| formula | space group | system | theory | remark | result | measured |
|---|---|---|---|---|---|---|
| In5AlN6 | R3 | - | PBEsol | doubtful: the gap is so narrow that the bands may be inverted | harmonic mean of the directional hole effective masses 0.139 m_e | - |
| NbS2 (niobium(IV) sulfide) | - | 2D form | r²SCAN | - | electronic DOS in a window of about ±0.2 eV centered on the Fermi energy 0.886 states/eV per atom; average in-plane Young's modulus Y2D 93.89 N/m | - |
| HfMoCo4 | F-43m | - | PBE+rVV10L | doubtful: it includes the strain energy of another functional's geometry | formation enthalpy -0.1 eV per atom | - |
| Tl2OsBr6 | Fm-3m | - | PBEsol | - | computed bandgap 0.0 eV | - |
| LaMnGe2 | I41/amd | - | PBE | - | computed band gap on the k-point mesh, which may exceed the true gap (0 if below 0.1 eV) 0.00 eV | - |
| B3P2As | I-4m2 | -0.5% uniaxial deformation along [100] | GW (G0W0@PBE) | - | computed bandgap 1.8 eV | - |
| Na6BiSbO8 | P2 | (100)-plane biaxial strain: -3% | PBEsol | - | effective mass of electrons 0.43 m_e | - |
| rutile titanium(IV) oxide | - | (100)-plane biaxial strain: +1.2% | PET-OMAD-S (machine-learned potential) | - | volume per atom 10 Å3/atom | unstrained TiO2 (P42/mnm): volume 10.40 Å³/atom (diffraction) |
| Ir2TlPb2 | P-3m1 | +2.4% uniaxial deformation along [0001] | PBEsol | - | total density of states (TDOS) at EF 0.338 states/eV per atom; total energy per atom referenced to zero strain 1.939 meV per atom; tension-positive uniaxial stress 1.172 GPa | - |
| ordered Si1.5Ge0.5C | P3m1 | - | r²SCAN | - | electronic DOS in a window of about ±0.2 eV centered on the Fermi energy 0.181 states/eV per atom | - |
| MnVAs2Br2 | Pm | under 1.5 GPa pressure | PBEsol | - | volume per atom 19 Å3/atom | - |
| WMoGeSi3 | P4mm | - | PBEsol | - | computed bandgap 0.0 eV | - |